PBE0@PBE gives InGaAlN<sub>3</sub> (001) (P2<sub>1</sub>) (9.8 Å film) a calculated band gap of 3.48 eV.

PET-OMAD-S (machine-learned potential) gives fcc La a mean atomic volume of 33.8 Å3/atom. Measurements on it find a volume of 37.30 Å³/atom (diffraction).

GGA-PBE predicts that N substituting for O (4-fold site) in monoclinic ZrO2 (P21/c) (6.25% N) has a net spin magnetic moment per cell of 1 μ_B and a maximum local spin moment of 0.431 μ_B.

GGA-PBEsol predicts that a (10-10) film of Ta<sub>2</sub>C (about 8 Å thick) has a vacuum work function of 3.76 eV.

revPBE+D3(BJ) gives Ga2AsCl (Pmn21) (remark: doubtful: the cell's symmetry or starting geometry may have kept it from a lower structure) a calculated band gap of 0.00 eV.

MACE-MPA-0+D3(BJ) (machine-learned potential) predicts that a neutral O-site vacancy (site 6 of 6) in MgZn<sub>5</sub>O<sub>6</sub> (P3m1) (36-atom cell, from the pure elements) has a defect formation enthalpy ΔH<sub>f</sub> of 5.99 eV.

PET-OMAD-S (machine-learned potential) predicts that CoNi2Al3 (P4/mmm) has a mean atomic volume of 11.6 Å3/atom.

r²SCAN gives antifluorite K<sub>2</sub>S (111) (4.3 Å film) a ⟨d<sub>NN</sub>⟩ of 3.208 Å, a slab thickness between the outermost nuclei of 2.137 Å and a minimum interatomic distance of 3.208 Å.

GGA-PBEsol gives Hf substituting for Ti in ZrTiN2 (P4/mmm) (1 in 8) (remark: doubtful) a substitutional energy of -0.42 eV.

r²SCAN gives In substituting for Cd in CdO (F-43m) (1 in 16) (remark: doubtful: it includes the strain energy of another functional's geometry) a substitutional energy of -1.49 eV.

GGA-PBEsol predicts that the (100) surface of AgCu2Al3 (C2) (6.8 Å film) has a ⟨d<sub>NN</sub>⟩ of 2.605 Å, a slab thickness between the outermost nuclei of 4.904 Å and a minimum interatomic distance of 2.569 Å.

LDA predicts that MnNiF4 (Cmmm) has a maximum local spin moment of 4.397 μ_B.

PBE+D3(BJ) predicts that a sheet of 2H-WSSe (1 layer) (remark: doubtful) has an E<sub>vac</sub> − E<sub>VBM</sub> of 5.73 eV.

rev-vdW-DF2 gives a sheet of α-Hg<sub>2</sub>MoO<sub>4</sub> (1 layer) an electron affinity (EA) of 4.98 eV.

GGA-PBE gives CoPdAs (010) (Pnma) (5.5 Å film) a ⟨d<sub>NN</sub>⟩ of 2.385 Å, a slab thickness between the outermost nuclei of 3.945 Å and a minimum interatomic distance of 2.290 Å.

LDA predicts that a neutral N-site vacancy (site 8 of 8) in SnGe<sub>3</sub>Si<sub>2</sub>N<sub>8</sub> (Pm) (28-atom cell) (remark: doubtful) has a net spin magnetic moment per cell of 0.248 μ_B and a maximum local spin moment of 0.072 μ_B.